First-principles data

ilmenite-type calcium metastannate; TM; calculated bandgap: 3.08 eV [observed: band gap = 4.4 eV (powder, optical absorption)]
hexagonal zinc telluride (P63mc), +1.5% biaxial strain in (10-10), no Poisson relaxation; HSE06; calculated bandgap: 2.05 eV [observed: ZnTe (P63mc): band gap = 2.3 eV (nanostructure, micro-photoluminescence of single nanowires at room temperature)]
Be2Si2Bi3Sb (C2); HSE06; calculated bandgap: 0.74 eV
MgGa4As4Se (R3m); M06-SX; calculated bandgap: 1.29 eV